MnCoGe (space group Pnma); DFT (r2SCAN); log moment slope with log volume: 0.23; hydrostatic bulk modulus: 145 GPa
tetragonal Sr-Pd-Pt-Ga compound SrPdPtGa2 (space group P4/nmm, #129); DFT (r2SCAN); states at the Fermi level: 0.55 per eV per atom
triclinic C26H20B2Cl2N4O4 (space group P-1, #2); r2SCAN+rVV10; electron effective mass: 8.90 electron masses
VAuGa (space group P21/m); DFT (r2SCAN); quadrupole coupling size (Ga): 24.1 MHz; highest NQR line (Ga): 12.2 MHz
cubic Nb-V-Cr-Mn compound NbVCrMn (space group F-43m, #216); DFT (r2SCAN); magnetic moment: 0.18 μB per atom
monoclinic samarium disilicate (space group P2_1/c, #14); DFT (r2SCAN); bulk over shear modulus: 2.09; longitudinal sound speed: 5.65 km/s; transverse sound speed: 3.06 km/s; mean sound speed: 3.41 km/s; Debye temperature: 443 K; minimum lattice thermal conductivity: 1.2 W/(m K)
orthorhombic Co-Al compound CoAl2 (space group Fddd, #70); DFT (r2SCAN); nearest neighbours (Co–Al): 2.41 Å
tetragonal Zr-Ga compound Zr2Ga (space group I4/mcm, #140); DFT (r2SCAN); mean Bader charge (Zr): 0.78 e; mean Bader charge (Ga): -1.55 e
BaMgAgGe2 (space group I-4m2); DFT (r2SCAN); mean Bader charge (Ba): 1.24 e; mean Bader charge (Mg): 1.51 e; mean Bader charge (Ag): -0.44 e; mean Bader charge (Ge): -1.16 e
Hf2Ni2InSb (space group I-42d); hybrid DFT (HSE06); theoretical least direct gap: 0.45 eV; theoretical band gap with spin-orbit coupling: 0.38 eV; theoretical least direct gap with spin-orbit coupling: 0.38 eV
monoclinic ordered IrGe0.75Si0.25 (space group Pm, #6); DFT (r2SCAN) (remark: metallic, and in good metals electrons carry most of the heat); bulk over shear modulus: 2.70; longitudinal sound speed: 4.56 km/s; transverse sound speed: 2.27 km/s; mean sound speed: 2.55 km/s; Debye temperature: 306 K; minimum lattice thermal conductivity: 0.82 W/(m K)
rhombohedral ordered K0.5Na0.5PbCl3 (space group R3, #146); r2SCAN+SOC; valence spin splitting: 7 meV; valence spin splitting coefficient α: 0.18 eV Å; conduction spin splitting: 220 meV; conduction spin splitting coefficient α: 1.1 eV Å
orthorhombic Sr-Au-Sn compound SrAu3Sn3 (space group Pmmn, #59); DFT (r2SCAN); states at Fermi level with spin-orbit coupling: 0.33 per eV per atom
RaHgF5 (space group Immm); DFT (r2SCAN); theoretical band gap: 0.00 eV
C6H4Cl2CoN2 (space group Pnma); r2SCAN+rVV10; volume: 13.4 Å³ per atom; vs observed: volume 13.65 Å³/atom (298 K, diffraction)
monoclinic TaCrSi4 (tantalum chromium silicide) (space group C2/m, #12); DFT (r2SCAN); shear modulus: 144 GPa; Young's modulus: 347 GPa; Poisson ratio: 0.21; density: 7.28 g/cm³; hydrostatic bulk modulus: 196 GPa; universal anisotropy index: 1.6
monoclinic Ba-Zn-In compound Ba3Zn2In4 (space group C2/m, #12); DFT (r2SCAN); electrons per atom (filled shells, In 5p): 2.8; band centre from the Fermi level (filled shells, In 5p): -1.81 eV
hexagonal MnMoN2 (manganese molybdenum nitride) (space group P6_3/mmc, #194); DFT (r2SCAN); distance to the next valence band of its spin: 0.33 eV
monoclinic K2VCl4F2 (space group C2/m, #12); hybrid DFT (HSE06); theoretical band gap: 3.02 eV
orthorhombic HfNF (space group Pmmn, #59); r2SCAN+rVV10 shifted to the HSE06 gap; refractive index at 589 nm (along a): 2.34; refractive index at 589 nm (along b): 2.56; refractive index at 589 nm (along c): 2.01
tetragonal AgXeF9 (space group I4/m, #87); r2SCAN+SOC; valence spin splitting: 0.00 meV; valence spin splitting coefficient α: 0.00 eV Å; conduction spin splitting: 0.00 meV; conduction spin splitting coefficient α: 0.00 eV Å
monoclinic BaLaInSe4 (barium lanthanum indium selenide) (space group P2_1/m, #11); r2SCAN+rVV10; gap slope with pressure: -92.5 meV/GPa; theoretical gap slope with log volume: 3.18 eV; hydrostatic bulk modulus: 34.3 GPa
Zr4CP2N (space group P-3m1); DFT (r2SCAN); mean interband ε2 from 800 to 2500 nm: 21
monoclinic Mg-Rh-Pd compound Mg8Rh2Pd (space group C2/m, #12); DFT (r2SCAN); mean Bader charge (Mg): 1.45 e; mean Bader charge (Rh): -4.00 e; mean Bader charge (Pd): -3.59 e